Simulation summary

ThNF (space group No. 166), +2.25% (0001) biaxial strain, out-of-plane dimension fixed | hybrid DFT (HSE06) (remark: without LO-TO splitting) | highest optical phonon frequency at Γ: 581 cm-1
3R-WS2 (space group R3m), +3.6% shear strain between [11-20] and [1-100] | HSE06+D3 (remark: without LO-TO splitting) | highest optical phonon frequency at Γ: 457 cm-1 [lab value: WS2 (P63/mmc): highest zone-centre phonon = 438 cm⁻¹ (at 300 K, by infrared reflectance, on a pressed pellet)]
In3WTe2 (space group No. 139) | DFT (PBEsol) (remark: without LO-TO splitting) | highest optical phonon frequency at Γ: 237 cm-1
rock-salt RbI | DFT (r2SCAN) (remark: without LO-TO splitting) | highest optical phonon frequency at Γ: 75 cm-1 [lab value: RbI (Fm-3m): highest zone-centre phonon = 76 cm⁻¹ (film, far-infrared transmission)]
MgMoO4 (space group No. 88) | DFT (PBEsol) (remark: without LO-TO splitting) | highest optical phonon frequency at Γ: 856 cm-1
cubic Cs2AgBiCl6 | DFT (PBEsol) (remark: without LO-TO splitting) | highest optical phonon frequency at Γ: 273 cm-1 [lab value: highest zone-centre phonon = 280 cm⁻¹ (single crystal, Raman spectroscopy at 532 nm)]
Sc5Nb2O12 (space group C2/m), -0.5% biaxial strain in the (100) plane | PET-MAD-S 1.6 (machine-learned potential) (remark: without LO-TO splitting) | highest optical phonon frequency at Γ: 782 cm-1
Au2SnSb (space group No. 166), biaxial ε_∥ = +1.5%, (11-20) plane | PET-OMat-S (machine-learned potential) (remark: without LO-TO splitting) | highest optical phonon frequency at Γ: 115 cm-1
BaZnInSn (space group No. 160) | PET-OMat-S (machine-learned potential) (remark: without LO-TO splitting) | highest optical phonon frequency at Γ: 134 cm-1
OF2 (space group No. 141), at a pressure of 0.5 GPa | r2SCAN+D3(BJ) (remark: without LO-TO splitting) | highest optical phonon frequency at Γ: 1017 cm-1
BaNb2O6 (space group C2/m), -2.4% uniaxial strain along [001] | DFT (PBEsol) (remark: without LO-TO splitting) | highest optical phonon frequency at Γ: 840 cm-1
ordered MgS0.25Te0.75 (space group No. 8), +2% (001) biaxial strain, out-of-plane dimension fixed | DFT (PBEsol) (remark: without LO-TO splitting) | highest optical phonon frequency at Γ: 304 cm-1
Nb2Ge3 (space group No. 139) | hybrid DFT (HSE06) (remark: without LO-TO splitting) | highest optical phonon frequency at Γ: 226 cm-1
Zr2AuAl2 (space group No. 127) | PET-OMat-S (machine-learned potential) (remark: without LO-TO splitting) | highest optical phonon frequency at Γ: 386 cm-1
TaAs (space group No. 189) | HSEsol (remark: without LO-TO splitting) | highest optical phonon frequency at Γ: 293 cm-1 [lab value: TaAs (non-centrosymmetric body-centred tetragonal, I41md): highest zone-centre phonon = 260.9 cm⁻¹ (single crystal, 300 K, polarized Raman scattering)]
TaIr2Ni (space group No. 123) | DFT (LDA) (remark: without LO-TO splitting) | highest optical phonon frequency at Γ: 218 cm-1